We ran PBE+D3(BJ) on WReSSe3 (space group P3m1) and found that its average volume per atom is 19.1 A^3/atom.
We ran PBEsol on rock-salt silicon carbide (space group Fm-3m) and found that its average volume per atom is 8.2 A^3/atom. In experiments on SiC (51-layer polytype, R3m), the volume is 10.34 Å³/atom (diffraction).
We ran r2SCAN on V2Nb3Ta2C7 (space group R3m) (-2% uniaxial strain along [0001]) and found that its average volume per atom is 10.5 A^3/atom.
When TaWSe4 (space group C2/m) is calculated with PBE+D3(BJ), the average volume per atom is 20.5 A^3/atom.